With the Bethe-Salpeter equation (on r2SCAN's bands), we obtain for PSBr (space group Pbcm) a BSE binding energy of the lowest singlet exciton of 0.936 eV, an energy offset ΔE of the lowest optically bright exciton from the lowest singlet state of 195 meV and an E(S1) − E(T1) of 449.3 meV. With r²SCAN, we obtain for Na2AgSbS3 (space group Cm) a magnetic moment per atom of 0.0 μB/atom. Calculations on Zr5Sn4 (space group P63/mcm) with a learned potential, at 300 K with vibrations, on a structure that the potential relaxed and DFT didn't yield a volume at room temperature from a machine-learned potential including vibrational effects of 21.94 A^3/atom. Calculations on trigonal Nb4N3 (space group P-3m1) with GGA-PBEsol yield a calculated density of 8.31 g/cc and a density of states at the Fermi level of 0.44 per eV per atom. Experimentally, NbN0.75 (alloy, γ, I4/mmm) has a density of 8.32 g/cm³ (pycnometric). With HSE, we obtain for MgGa2As2S4 (space group P-3m1) a calculated VBM–CBM gap of 1.6 eV. With HSE, we obtain for GaAl2N3 (space group Cmc21) a magnetic moment per atom of 0.0 μB/atom. Calculations on monoclinic BaCO3 with r²SCAN yield a cell volume per atom of 16 A^3/atom. When BaCO3 (Pnma) is measured, the volume is 15.19 Å³/atom (diffraction). Calculations on cubic LiZnP (space group F-43m) with r²SCAN yield a cell volume per atom of 16 A^3/atom. When LiZnP (F-43m) is measured, the volume is 16.08 Å³/atom (diffraction). Calculations on α-ThSi2-type LaGe2 with r2SCAN+rVV10 yield a calculated VBM–CBM gap of 0.0 eV. In the lab, it shows a band gap of 0 eV (ThSi2 type (tI12), a metal, no gap). With PBE0, we obtain for ferroelectric LiNbO3 (space group R3c) a magnetic moment per atom of 0.0 μB/atom. Calculations on monoclinic BPO4 (space group P2/c) with r²SCAN yield a cell volume per atom of 10 A^3/atom. Measurements on BPO4 (P3121) find a volume of 9.48 Å³/atom (diffraction). Calculations on trigonal RbAu3Te2 (space group P-3m1) with r²SCAN yield a magnetic moment per atom of 0.0 μB/atom. With r²SCAN, we obtain for cubic ordered LiHg0.5Cd0.5 (space group Fm-3m) a magnetic moment per atom of 0.0 μB/atom. With r²SCAN, we obtain for CsWO3(IO3) (space group Pna21) a formation energy of -1.6 eV/atom. Calculations on rhombohedral SrBi2Te4 (space group R-3m) (temperature: 300) with Boltzmann equation in PET-MAD (on a structure that the potential relaxed and DFT didn't) yield an average lattice thermal conductivity at room temperature from the Boltzmann transport equation with a machine-learned potential of 1.70 W/m·K, a lattice thermal conductivity along the most conductive direction at room temperature from the Boltzmann transport equation with a machine-learned potential of 2.20 W/m·K, a min. principal κL (300 K, BTE, MLIP) of 0.60 W/m·K, a κL anisotropy (max/min) at room temperature from the phonon BTE with an ML potential of 3.60, a direction-averaged LTC in the isotopically pure limit at room temperature (MLP-based phonon BTE) of 1.70 W/m·K and an average phonon broadening relative to mode frequency at room temperature from the BTE with a machine-learning force field of 2.3 %. With r²SCAN, we obtain for triclinic Cs8Zr4SbF21 (space group P1) a magnetic moment per atom of 0.0 μB/atom.